First-principles data

- B1 ZnTe: PET-OMAD-S (machine-learned potential) volume 22.7 A^3/atom [experiment: ZnTe (F-43m): volume 28.22 Å³/atom (diffraction)]
- monoclinic ordered Sc0.6In0.4N (C2/m), neutral N interstitial (N_i), 30-atom cell: PW91 calculated max. energy gap near EF 0.219 eV, calculated electronic gap between occupied and empty levels 0.113 eV
- (010) monoclinic TaNb2N3 surface (Cm), 5.9 Å film: PBEsol electronic DOS in a window of about ±0.2 eV centered on the Fermi energy 0.612 states/eV per atom
- Cs2PtIBr3 (Amm2), Te substituting for I, 1 in 4: PBEsol net spin magnetisation per cell 1 μB, largest on-site spin moment 0.239 μB
- rhombohedral ordered Hf0.2Ti0.8N (R-3m), Zr incorporated on the Hf sublattice (ZrHf), 1 in 4: PBEsol electronic DOS in a window of about ±0.4 eV centered on the Fermi energy 0.395 states/eV per atom
- monoclinic Hf3ZrSe5Te3 (Pm), neutral Te vacancy (VTe) (site 2 of 3), 24-atom cell: PBE (remark: doubtful: the moment doesn't fit the electron count, so bands are partly filled on this k-mesh) net spin magnetisation per cell 1.002 μB, largest on-site spin moment 0.357 μB
- trigonal SrZn2Sb2 (P-3m1): PBEsol cell parameter a 4.481 Å, c-axis length 7.609 Å [experiment: a = 4.503, c = 7.721 Å (polycrystal)]
- monoclinic ordered Sn1.5Ge1.5N4 (Pm), Al incorporated on the Sn sublattice (AlSn) (site 2 of 3), 1 in 6: PET-OMAD-S (machine-learned potential) energy of substitution -2.54 eV
- (0001) hexagonal close-packed Ru surface, 17.2 Å film: LDA electronic DOS in a window of about ±0.2 eV centered on the Fermi energy 1.015 states/eV per atom
- (100) orthorhombic ordered In0.5Ga0.5P surface (Pmn2_1), 8.0 Å film: PBEsol valence band maximum below the vacuum level 5.31 eV
- monoclinic ordered NiGe0.25Si0.75 (Pm): PET-OMat-S (machine-learned potential) bulk elastic modulus 156 GPa
- (0001) α-quartz SiO2 surface (P3_221), 7.3 Å film: PBEsol valence band maximum below the vacuum level 8.49 eV [experiment: SiO2 (amorphous): ionisation energy 9.4 eV]
- Ge2Sb2Se2Te3 (Cm): PET-MAD-S 1.6 (machine-learned potential) volume 30.6 A^3/atom
- NaLuS2 (R-3m): HSE06@PBE calculated max. energy gap near EF 3.352 eV, calculated electronic gap between occupied and empty levels 3.352 eV
- (010) orthorhombic ordered Sn0.25Si0.75 surface (Fmm2), 19.3 Å film, hydrogen-capped: optB88-vdW calculated electronic band gap 0.55 eV
- HfN (P63mc), (11-20) surface, 3.5 Å film: rev-vdW-DF2 electronic DOS in a window of about ±0.2 eV centered on the Fermi energy 0.482 states/eV per atom